## Al3Co4W (space group I4/mmm)
PET-OMat-S (machine-learned potential) results
B0: 183 GPa

## Al6Ti (space group C2/m)
r2SCAN meta-GGA results
B0: 98 GPa

## PbGeAs2O8 (space group C2/m), on the lattice of BaGeAs2O8
DFT (PBEsol) results
B0: 56 GPa

## W2V5 (space group R-3m)
DFT (PBEsol) results
B0: 230 GPa

## PbCa2O3 (space group P-3m1)
SevenNet-0+D3(BJ) (machine-learned potential) results
B0: 93 GPa

## SnY3N (space group Pm-3m)
SevenNet-l3i5 (machine-learned potential) results
B0: 85 GPa

## Al3InSbAs3 (space group P1)
DFT (PBEsol) results
B0: 63 GPa

## InMnTa2 (space group P4/mmm)
AM05 results
B0: 175 GPa

## Bi2AuPd (space group P-3m1), P = 2 GPa
DFT (PBEsol) results
B0: 106 GPa

## ZnPtCoTi (space group F-43m), in the TiCoNiZn lattice
HSE06 hybrid DFT results
B0: 320 GPa

## ScAl2B6 (space group P6/mmm)
MACE-MPA-0 (machine-learned potential) results
B0: 208 GPa

## ordered Sn0.2Si0.8 (space group I4_1/amd)
PET-MAD-S 1.6 (machine-learned potential) results
B0: 75 GPa

## Ga2PbIr2 (space group P6_3/mmc)
MACE-MPA-0 (machine-learned potential) results
B0: 111 GPa

## Ba5As2OSe (space group P4/mmm)
DFT (PBEsol) results
B0: 40 GPa

## Ni2PtCo3 (space group I4_1/amd)
PET-OMat-S (machine-learned potential) results
B0: 168 GPa

## VSi (space group P2_13)
PET-OMAD-S (machine-learned potential) results
B0: 178 GPa

## Al3SiCP2N (space group Pm)
MACE-MPA-0 (machine-learned potential) results
B0: 119 GPa

## PbV3 (space group Cmcm)
HSE06 hybrid DFT results
B0: 131 GPa

## Cu9IrAg2Ni3 (space group Cm)
PET-OMat-S (machine-learned potential) results
B0: 151 GPa

## CdCs2ClI3 (space group Immm)
PET-OMat-S (machine-learned potential) results
B0: 12 GPa

## Al6Te2Se3S (space group P3m1)
r2SCAN+D3(BJ) results
B0: 29 GPa

## FeGa6Ge2 (space group P-62m), on the lattice of FeAl6Ge2
MACE-MPA-0 (machine-learned potential) results
B0: 101 GPa

## Pt3Nb (space group Pm-3m), in the NbIr3 lattice
optB88-vdW results
B0: 337 GPa

## RhCoMo4 (space group F-43m), in the Cr4CoRh lattice
SevenNet-l3i5 (machine-learned potential) results
B0: 846 GPa

## Al3Pd2Y (space group P6/mmm)
r2SCAN meta-GGA results
B0: 124 GPa

## C26H8I2F14N2O4 (space group P-1)
rVV10 results
B0: 14 GPa

## SnTiSSe3 (space group Pm)
rVV10 results
B0: 29 GPa

## InAu6O8 (space group Fm-3m)
MACE-MPA-0 (machine-learned potential) results
B0: 107 GPa

## Al4PAsBiSb (space group Pm)
PET-MAD-S 1.6 (machine-learned potential) results
B0: 58 GPa

## PtRu2Lu3 (space group P4/mmm)
MACE-MPA-0 (machine-learned potential) results
B0: 124 GPa

## Bi2BaS4 (space group Cmcm)
PET-MAD-S 1.6 (machine-learned potential) results
B0: 55 GPa

## rock-salt zirconium nitride
r2SCAN meta-GGA results
remark: doubtful
B0: 264 GPa
experiment: bulk modulus 248 GPa